Benchmark for C18H18N2 (P-1)

Volume. Calculations give 9.02 Å³/atom with r2SCAN+rVV10. In the lab it is 9.76 Å³/atom (200 K, diffraction).